Computed values

Compound & Space group & Case & Method & Remark & Result & observed \\
\hline
ordered In0.5Al0.5P0.25As0.75 & Pmm2, no. 25 & - & DFT-HSE06 & - & calculated band gap Eg 1.62 eV & - \\
Ge5C7 & Cm & at 6 GPa & DFT-r2SCAN & - & a 13.17 angstrom; unit-cell parameter b 2.843 angstrom; lattice parameter c 7.608 angstrom; mass density 5.318 g/cc; avg. NN distance rNN 1.736 angstrom; shortest C–X distance (X in the first shell) 1.337 angstrom & - \\
CsCl & Pm-3m & -1.5% biaxial strain in the (110) plane & DFT-PBE & - & lowest Γ-point phonon frequency excluding acoustic modes (imaginary reported as negative) 72.02 cm⁻¹; average ε∞ 2.782 & unstrained CsCl (Pm-3m): electronic permittivity = 2.6 \\
ordered Ba0.5Sr0.5HfO3 & P4/mmm, no. 123 & -1% biaxial strain parallel to (001) & HSE06@PBE & - & calculated band gap Eg 5.39 eV & - \\
ordered AlTa0.5Nb0.5O4 & Cm, no. 8 & -0.75% biaxial strain parallel to (001) & WC & - & cell volume per atom 11.7 Å3/atom & - \\
Ag2ZnO2 & P2_1/c, no. 14 & -2% biaxial strain parallel to (100) & PET-OMat-S (machine-learned potential) & - & cell volume per atom 15.0 Å3/atom & - \\
ordered TaMoS0.5Se3.5 & P3m1, no. 156 & - & rev-vdW-DF2 & - & cell volume per atom 21.0 Å3/atom & - \\
tetragonal barium titanate & P4mm, no. 99 & -0.5% biaxial strain parallel to (100) & DFT-r2SCAN & - & lattice parameter c 4.093 angstrom; mass density 6.005 g/cc; avg. NN distance rNN 2.084 angstrom; shortest O–X distance (X in the first shell) 1.826 angstrom; d_max from O to its first coordination shell 1.999 angstrom; strain perpendicular to the (100) plane 0.332 % & unstrained BaTiO3 (ferroelectric tetragonal perovskite, P4mm): a = 3.992, c = 4.036 Å (300 K); unstrained BaTiO3 (tetragonal, P4mm): density = 6.02 g/cm³ (calculated from crystal structure) \\
CuAlCr4S8 & F-43m, no. 216 & -0.75% biaxial strain parallel to (001) & CHGNet 0.3.0 (machine-learned potential) & - & E_strain 0.431 meV atom⁻¹; average of the two in-plane principal stresses (tension taken as positive) -0.516 GPa & - \\
tetragonal WSi2 & I4/mmm & -1.2% biaxial strain in the (001) plane & DFT-PBE & - & cell volume per atom 13.4 Å3/atom & unstrained WSi2 (I4/mmm): volume = 13.48 Å³/atom (diffraction) \\
L11 PtCu & R-3m & - & DFT-PBE & - & average Fermi velocity 7.288 10⁵ m/s & - \\
CuAlSSe & R3m, no. 160 & -2.25% (11-20) biaxial strain, out-of-plane dimension fixed & DFT-PBE & - & E_strain 6.776 meV atom⁻¹; average of the two in-plane principal stresses (tension taken as positive) -2.559 GPa & - \\
Ta5TiC3N3 & Imm2, no. 44 & - & PET-OMat-S (machine-learned potential) & - & shear modulus (VRH average) 152.0 GPa; polycrystalline Young's modulus (Hill) 385.0 GPa; Poisson's ratio (Hill) 0.267; polycrystalline longitudinal sound velocity 6.280 km/s; transverse wave speed cT in a polycrystalline solid 3.543 km/s; elastic Debye temperature θD 515.7 K & - \\
SnSiO4 & P-421m & on the lattice of SnGeO4 & DFT-PBEsol & - & calculated Eg^dir 1.077 eV & - \\
HfWO4 & Pc & +2% uniaxial strain along [001] & DFT-PBEsol & - & a 5.001 angstrom; unit-cell parameter b 4.962 angstrom; lattice parameter c 5.402 angstrom; mass density 10.84 g/cc; avg. NN distance rNN 2.039 angstrom; shortest W–X distance (X in the first shell) 1.974 angstrom & - \\
HfZrC2 & P4/mmm & -3% uniaxial strain along [100] & rSCAN & - & calculated band gap Eg 0.00 eV & - \\
C15 ZrMn2 & - & AFM stacking of FM (001) layers & DFT-PBE & - & mass density 7.607 g/cc; avg. NN distance rNN 2.607 angstrom & - \\
1T-hafnium diselenide & P-3m1, no. 164 & +3% (0001) biaxial strain, out-of-plane dimension fixed & PBE+D3(BJ) & - & avg. NN distance rNN 2.694 angstrom; shortest Se–X distance (X in the first shell) 2.694 angstrom; d_max from Se to its first coordination shell 2.694 angstrom & - \\
RuZrTiN3 & P3m1 & - & PET-OMat-S (machine-learned potential) & without LO-TO splitting & top zone-centre optical mode 596 cm⁻¹ & - \\
SnSi2Ge3 & Cc, no. 9 & +0.75% biaxial strain parallel to (001) & r²SCAN+rVV10 & doubtful & conduction-band effective mass 0.13 mₑ & - \\
Na3AlCSe & Ima2 & +2% biaxial strain in the (001) plane & DFT (LDA) & - & conduction-band effective mass 0.16 mₑ & - \\
SnSi3O8 & Pmmm & -1% biaxial strain in the (001) plane & DFT-PBEsol & - & conduction-band effective mass 0.37 mₑ & - \\
Ge2SiN4 & P2_1/m, no. 11 & - & DFT (LDA) & - & a 7.834 angstrom; unit-cell parameter b 3.005 angstrom; lattice parameter c 7.865 angstrom; mass density 4.730 g/cc; avg. NN distance rNN 1.768 angstrom; lattice parameter β (conventional cell) 119.6 ° & - \\
rutile titanium dioxide & - & -0.75% biaxial strain parallel to (001) & DFT-r2SCAN & - & cell volume per atom 10.3 Å3/atom & unstrained TiO2 (P42/mnm): volume = 10.38 Å³/atom (diffraction) \\